Calculated properties

Compound; Space group; Case; Functional; Remark; Result; measured
Al₂NP; P4̄m2; neutral interstitial Cu atom, supercell size: 32 atoms, reference: pure elements; rev-vdW-DF2; doubtful: it includes the strain energy of another functional's geometry; formation energy E_f 1.6 eV; -
InAl3P2As2; Cm; (010) surface, 4.0 Å film; r2SCAN; -; conduction band minimum below the vacuum level 3.6 eV; -
RhPd4Zn5; P4/mmm; (101) surface, 11.9 Å film; HSE06; doubtful: it includes the strain energy of another functional's geometry; surface energy σ 1.7 J m-2; -
MgTaRu2; Fm-3m; (110) surface, 6.6 Å film; HLE17; -; work function Φ 4.8 eV; -
Nb₃Ti₇; C2/m; -; r2SCAN; -; theoretical bandgap energy 0.0 eV; Nb3Ti7 (phase not stated): band gap = 0 eV (a metal, no gap)
Sc5SnTe5; C2/m; -; SevenNet-l3i5 (machine-learned potential); without LO-TO splitting; top zone-centre optical mode 218 cm-1; -
N₂OTaY; Ima2; -; MACE-MPA-0 (machine-learned potential); -; enthalpy of formation -2.0 eV per atom; -
CrTa₅; C2/m; (100) face, 9.7 Å thin film; mBEEF; -; electronic DOS in a window of about ±0.2 eV centered on the Fermi energy 1.092 states/eV per atom; -
AgSe₃SrY; P2₁/m; -; PBEsol; without LO-TO splitting; top zone-centre optical mode 201 cm-1; -
CoFePt₆; Fm3̄m; -; r2SCAN+rVV10; -; net magnetic moment μ 0.9 μ_B/atom; -
Cu2LaSbO2SSe; Imm2; -; HSE06; -; mean atomic volume 17 Å3/atom; -
CaPb2Br6; C2/m; sheet, 2 layers; rVV10; -; cleaving energy 0.3 J m-2; -
Al₅Ni₂TaTi₂; P4/mbm; (101) face, 3.6 Å thin film; HSE06; -; conduction band minimum below the vacuum level 4.0 eV; -
Br₆Li₂Re; P3̄1m; 2D slab, thickness of 2 layers; vdW-DF2; not the ground state; net magnetic moment μ 0.3 μ_B/atom; -
Sr3Pt4Ge2; C2/m; Ba substituting for Sr (12-fold site), 1 in 9; WC; -; electronic DOS in a window of about ±0.4 eV centered on the Fermi energy 0.434 states/eV per atom; -
Ir₈Pt; I4/mmm; neutral interstitial O atom, in the iridium-rich limit, using a cell of 27 atoms; r2SCAN; doubtful; formation energy E_f 2.7 eV; -
AlSb; P4₂/mnm; (001) face, 10.9 Å thin film; HSE06; -; IP 5.2 eV; AlSb (F-43m): ionisation energy = 5.2 eV
LaMg₂Pt₂; P4/mmm; neutral Mg monovacancy, 30 atoms/cell; HSE12s; -; electronic DOS in a window of about ±0.4 eV centered on the Fermi energy 0.425 states/eV per atom; -
monoclinic HfO₂; P2₁/c; -; r2SCAN0; -; "theoretical largest eigenvalue gap in the neighborhood of the Fermi level 6.735 eV; theoretical energy of the lowest unoccupied state relative to the highest occupied state 6.735 eV"; band gap = 6.0 eV (monoclinic, approximate)
Cl₃SnTl; R3̄; neutral Tl on the Sn site, 30 atoms/cell; MS-PBEl; -; "M_tot per cell 1.002 Bohr magnetons; highest spin magnetic moment among all atomic sites 0.353 Bohr magnetons"; -
NiRuSi₂Ta₂; R3m; (112̄0) face, 6.1 Å thin film; HSE06; -; theoretical bandgap energy 0.0 eV; -
PdSnU; P6₃/mmc; neutral Sn monovacancy, supercell size: 36 atoms, reference: pure elements; r2SCAN; -; formation energy E_f 2.0 eV; -
RuCu3Al6; P3m1; Pb substituting for Al (site 1 of 6), 1 in 18; HSE06; doubtful: it includes the strain energy of another functional's geometry; substitution energy E_sub 1.6 eV; -
enargite-type Cu₃PSe₄; -; Hg substitutional on Cu (site 1 of 2), with 8.33% mercury; HSE06; -; "theoretical largest eigenvalue gap in the neighborhood of the Fermi level 0.859 eV; theoretical energy of the lowest unoccupied state relative to the highest occupied state 0.000 eV"; undoped Cu3PSe4 (Pmn21): band gap = 1.35 eV (optical band gap)
AlAu₃Pd; C2/m; (110) face, 11.4 Å thin film; r2SCAN; -; work function Φ 4.8 eV; -
Zr2N2Te; P-3m1; -; WC; -; theoretical bandgap energy 0.0 eV; -
Au₂RhY; I4̄m2; -; r2SCAN+SOC; -; "electronic DOS in a window of about ±0.2 eV centered on the Fermi energy 0.371 states/eV per atom; Fermi velocity averaged over the Fermi surface 5.338 10⁵ m/s"; -
AlCTi₃; C2/m; Au substitutional on Al, 1 out of 7; r2SCAN; -; electronic DOS in a window of about ±0.4 eV centered on the Fermi energy 0.629 states/eV per atom; -
As₄Ga₂In₃Sb; R3m; Hg substitutional on Ga (site 2 of 2), 1 out of 8; SCAN+rVV10; doubtful: the moment doesn't fit the electron count, so bands are partly filled on this k-mesh; theoretical energy of the lowest unoccupied state relative to the highest occupied state 0.000 eV; -
Sc3TiIr4; P4/mmm; -; r2SCAN; -; electronic DOS in a window of about ±0.4 eV centered on the Fermi energy 0.474 states/eV per atom; -
La₃Pd; Cmcm; neutral interstitial La, in the palladium-rich limit, using a cell of 24 atoms; HSE06; doubtful: it includes the strain energy of another functional's geometry; formation energy E_f 2.3 eV; -
HgMg₂Se₃; Cc; Cd substitutional on Hg, 1 out of 6; r2SCAN; -; "lattice constant a 7.367 Å; unit-cell parameter b 12.76 Å; c 7.385 Å; mean dopant-site bond length (CN = 4) 2.657 Å; change in cell volume per atom -0.111 %"; -